{"formula": "R8 Ge", "xc": "DFT-LDA", "mean atomic volume [Å3/atom]": 20.5, "measured": "Ge (Fd-3m): volume 22.64 Å³/atom (298 K, diffraction)"}
{"formula": "6H-SiC", "sg": "P63mc", "case": "+1% biaxial strain in the (0001) plane", "xc": "DFT (PBEsol)", "mean atomic volume [Å3/atom]": 10.5, "measured": "unstrained SiC (6-layer polytype, P63mc): volume 10.36 Å³/atom (diffraction)"}
{"formula": "FeOCl-type ZrNBr", "case": "+1.6% biaxial strain in the (001) plane", "xc": "MACE-MPA-0+D3(BJ) (machine-learned potential)", "mean atomic volume [Å3/atom]": 21.4, "measured": "unstrained ZrNBr (Pmmn): volume 21.37 Å³/atom (diffraction)"}
{"formula": "GaTa2", "sg": "P63/mmc", "xc": "DFT (PBE)", "mean atomic volume [Å3/atom]": 17.1}
{"formula": "theta-TaN", "sg": "P-6m2", "case": "+1.6% uniaxial strain along [1-100]", "xc": "MACE-MPA-0 (machine-learned potential)", "mean atomic volume [Å3/atom]": 10.9, "measured": "unstrained TaN (P-6m2): volume 10.78 Å³/atom (diffraction)"}
{"formula": "Ru2LaSi2", "sg": "I4/mmm", "xc": "DFT (PBE)", "mean atomic volume [Å3/atom]": 18.1}
{"formula": "VNbO5", "sg": "Cm", "case": "+1.5% biaxial strain in the (001) plane", "xc": "PET-OMAD-S (machine-learned potential)", "mean atomic volume [Å3/atom]": 13.2}
{"formula": "Pd2CoMn", "sg": "Pmmm", "case": "+1% uniaxial strain along [001]", "xc": "MACE-MPA-0 (machine-learned potential)", "mean atomic volume [Å3/atom]": 14.3}
{"formula": "W6C5", "sg": "C2/m", "xc": "DFT-LDA", "mean atomic volume [Å3/atom]": 10.7}
{"formula": "Pb2Pd2TaSc", "sg": "R3m", "xc": "PET-OMat-S (machine-learned potential)", "mean atomic volume [Å3/atom]": 22.0}
{"formula": "MoWS4", "sg": "P-6m2", "case": "+1% biaxial strain in the (0001) plane", "xc": "PBE+D3(BJ)", "mean atomic volume [Å3/atom]": 17.6}
{"formula": "GaTlZnO4", "sg": "R3m", "xc": "WC", "mean atomic volume [Å3/atom]": 12.4}